crystal & space group & system & observed & method & remark & result \\
\hline
NiAu & P4/mmm & spins alternating (110) planes & - & DFT (PBE) & - & mean atomic volume 14 Å3/atom \\
Ni2AgIn & P-6m2 & biaxially strained by +1.5% in the (0001) plane & - & DFT (PBEsol) & - & density of states within about 0.4 eV of the Fermi energy 0.734 states/eV per atom; strain energy Es 3.882 meV per atom; mean in-plane stress σ∥ (positive = tensile) 2.723 GPa \\
Sn2CSi5 & P-42m & - & - & SevenNet-0 (machine-learned potential) & - & polycrystalline shear modulus in the Voigt-Reuss-Hill approximation 24.90 GPa; Hill-averaged Young's modulus 67.25 GPa; C11 98.51 GPa; C12 63.89 GPa; C13 62.38 GPa; C33 99.78 GPa \\
3C-SiC & F-43m & -0.5% biaxial strain in the (001) plane & unstrained SiC (3C, F-43m): band gap 2.3 eV (indirect) & GW (G0W0 from PBE) & - & calculated band gap 2.2 eV \\
α-gallium sesquioxide & R-3c & - & electronic permittivity 3.69 (α, corundum); Ga2O3 (R-3c): refractive index 2.01 (film, 269 nm, at 633 nm, spectroscopic ellipsometry) & DFT (PBEsol) & - & lowest optical-branch frequency at the BZ center (negative for an imaginary mode) 150.6 cm^-1; one-third of the trace of the high-frequency dielectric tensor 4.373; zero-frequency electronic refractive index (directional average) 2.091; optical anisotropy Δn (ne − no) -0.030 \\
Mn2Re2O7 & I41/amd & - & - & DFT (r2SCAN) & - & largest single-site spin moment (m_max) 4.550 μB \\
YLaSiGeO7 & P1 & biaxially strained by +1.2% in the (010) plane & - & MACE-MPA-0 (machine-learned potential) & - & strain energy Es 1.999 meV per atom; mean in-plane stress σ∥ (positive = tensile) 1.812 GPa \\
VMoSe4 & P-6m2 & at the lattice parameters of TaMoSe4 & - & rev-vdW-DF2 & - & calculated band gap 0.0 eV \\
PdNiGeSi & Pm & under uniaxial strain of +0.8% in the [100] direction & - & DFT (PBEsol) & - & longest Ge bond length in the first coordination shell 2.802 Å; ⟨ε⊥⟩ -0.343 % \\
Pb4SnSe5 & I4/mmm & biaxially strained by +1.6% in the (001) plane & - & DFT (LDA) & - & strain energy Es 6.517 meV per atom; mean in-plane stress σ∥ (positive = tensile) 2.255 GPa \\
α-caesium lead triiodide & - & - & CsPbI3 (Pnma): volume 44.51 Å³/atom (295 K, diffraction) & PET-OMat-S (machine-learned potential) & - & mean atomic volume 52 Å3/atom \\
ZrGeO4 & Pmn21 & -1.5% biaxial strain in the (100) plane & - & DFT (LDA) & - & hole effective mass mh* harmonically averaged over directions 1.721 m_0 \\
GaAlNP & Pmc21 & - & - & GW (G0W0 from PBEsol) & - & calculated smallest direct gap 1.192 eV \\
YInAlN3 & I4mm & - & - & DFT (PBE) & - & conduction-band effective mass 0.12 m_0 \\
Ta2O5 (ditantalum pentoxide) & Cmmm & input structure: Cmmm, No. 65 & Ta2O5 (phase not stated): electronic permittivity 4.84 (from refractive index squared) & DFT (PBEsol) & - & one-third of the trace of the high-frequency dielectric tensor 5.507 \\
L11 NiCu & R-3m & - & - & LAK & - & magnetization M 0.3 μ_B/atom \\
SnSi5Ge5C & Pm & +2% uniaxial strain along [100] & - & GFN1-xTB (tight binding) & - & calculated band gap 0.0 eV \\
La2Co2AlAs & P4mm & - & - & DFT (PBE) & - & formation energy -0.6 eV/atom \\
Pb6S5Se & C2/m & biaxially strained by +1.5% in the (001) plane & - & DFT (PBEsol) & - & strain energy Es 3.493 meV per atom; mean in-plane stress σ∥ (positive = tensile) 1.414 GPa \\
Mn2Ni3Au3 & P-4m2 & - & - & MACE-MPA-0 (machine-learned potential) & without LO-TO splitting & top zone-centre optical mode 228 cm^-1 \\
MgCN2 & R-3m & - & - & HSE06@PBE & - & calculated band gap 5.1 eV \\
ordered Na0.25Li0.75H & Pmmm & biaxially strained by -0.75% in the (100) plane & - & DFT (LDA) & - & conduction-band effective mass 0.35 m_0 \\
PtCuAl & I4mm & at a pressure of 6 GPa & - & DFT (PBEsol) & - & dilatation ΔV/V -3.173 % \\
GaBP2 & P-4m2 & biaxially strained by -3% in the (001) plane & - & DFT (PBEsol) & - & mean atomic volume 15 Å3/atom \\